Crystal & Symmetry & Case & Functional & Remark & Result & measured \\
\hline
TiSn2Pt2S10 & P3m1 & - & r2SCAN+rVV10 & - & calculated lowest direct band-gap energy E$_{dir}$ 0.472 eV & - \\
zincblende MgSe & - & (001)-plane biaxial strain: +1.5% & DSH & - & calculated lowest direct band-gap energy E$_{dir}$ 4.403 eV; median of the optical transition energies 8.115 eV & unstrained MgSe (zincblende, F-43m): band gap 4.0 eV \\
TeS$_2$ & No. 92 & - & HSE12 & - & calculated lowest direct band-gap energy E$_{dir}$ 2.183 eV; median of the optical transition energies 3.999 eV & - \\
ordered GaP$_{0.5}$As$_{0.5}$ & No. 8 & (010) plane strained biaxially by +3%, remaining dimensions unchanged & hybrid DFT (HSE06) & - & calculated lowest direct band-gap energy E$_{dir}$ 1.384 eV & GaP0.5As0.5 (alloy, F-43m): smallest direct gap 2.04 eV (polycrystal, 1e+17 carriers per cm³, 300 K, electroreflectance) \\
BaCa$_5$ZrO$_8$ & No. 71 & - & DFT (r2SCAN) & - & calculated lowest direct band-gap energy E$_{dir}$ 3.944 eV & - \\
InAl$_7$As$_7$P & No. 8 & under 8 GPa pressure & TASK & - & calculated lowest direct band-gap energy E$_{dir}$ 2.195 eV & - \\
Y$_2$Si$_2$O$_7$ & No. 227 & [110] axis strained by +1%, remaining dimensions unchanged & optB88-vdW & - & calculated lowest direct band-gap energy E$_{dir}$ 5.013 eV & - \\
CdSe & Fm-3m & +3.6% shear strain between [110] and [001] & hybrid DFT (HSE06) & doubtful & calculated lowest direct band-gap energy E$_{dir}$ 1.640 eV & unstrained CdSe (P63mc): band gap 1.74 eV (300 K) \\
CsAgCdSe$_2$ & No. 119 & constrained to the CsAgCdTe$_2$ lattice & hybrid DFT (HSE06) & - & calculated lowest direct band-gap energy E$_{dir}$ 1.508 eV; median of the optical transition energies 5.776 eV & - \\
SnH$_3$Br & No. 36 & - & PBEsol+D3(BJ) & - & calculated lowest direct band-gap energy E$_{dir}$ 3.507 eV & - \\
Nb$_3$TeI$_7$ & No. 156 & uniaxially strained by -0.8% along [11-20] & r2SCAN+D3(BJ) & - & calculated lowest direct band-gap energy E$_{dir}$ 0.611 eV & - \\
Ag2Te & Cmcm & - & hybrid DFT (HSE06) & doubtful: it relaxed to a cell whose proportions differ from the given one's by over 8% & calculated lowest direct band-gap energy E$_{dir}$ 1.236 eV; Hill shear modulus 7.10 GPa; E$_{Hill}$ 19.04 GPa; Hill-averaged Poisson ratio 0.341; polycrystalline longitudinal sound velocity 2.097 km/s; polycrystalline shear wave velocity 1.029 km/s & - \\
Li2HgSiS2Se2 & Fmm2 & - & DFT-PBEsol & - & calculated lowest direct band-gap energy E$_{dir}$ 1.542 eV & - \\
Cu$_2$CdO$_4$ & No. 88 & - & hybrid DFT (HSE06) & - & calculated lowest direct band-gap energy E$_{dir}$ 1.724 eV & - \\
Na$_2$GeBr$_3$Cl$_2$I & No. 8 & - & MVS & - & calculated lowest direct band-gap energy E$_{dir}$ 1.777 eV & - \\
CBrN & No. 59 & - & vdW-DF3-opt1 & - & calculated lowest direct band-gap energy E$_{dir}$ 4.652 eV & - \\
tetragonal SrHfO3 & I4/mcm & at 3 GPa & AM05 & - & calculated lowest direct band-gap energy E$_{dir}$ 4.123 eV & SrHfO3 (Pnma): band gap 6.1 eV (film, spectroscopic ellipsometry) \\
LiAgB$_2$S$_4$ & No. 82 & shear strain of +3.38% between the [110] and [001] directions & TPSSh & - & calculated lowest direct band-gap energy E$_{dir}$ 3.228 eV & - \\
BaHfS$_3$ & No. 148 & - & hybrid DFT (HSE06) & - & calculated lowest direct band-gap energy E$_{dir}$ 3.588 eV; median of the optical transition energies 6.886 eV & - \\
C8H5FN2O6 & P-1 & - & r2SCAN+D3(BJ) & - & calculated lowest direct band-gap energy E$_{dir}$ 2.891 eV & - \\
Ta$_2$O$_5$ & No. 12 & uniaxially strained by +2.4% along [001] & GW (G0W0 from HSE06) & - & calculated lowest direct band-gap energy E$_{dir}$ 5.809 eV & unstrained Ta2O5 (Amm2): band gap 4.0 eV (powder, diffuse reflectance) \\
MgCdSn2O6 & R3 & - & DD-RSH-CAM & - & calculated lowest direct band-gap energy E$_{dir}$ 4.786 eV & - \\
ZrSnS4 & P-4m2 & -3% uniaxial strain along [001] & SCAN0 & - & calculated lowest direct band-gap energy E$_{dir}$ 2.765 eV & - \\
LiNbO3-type ZnGeO$_3$ & No. 161 & - & LDA (VWN) & - & calculated lowest direct band-gap energy E$_{dir}$ 1.738 eV & - \\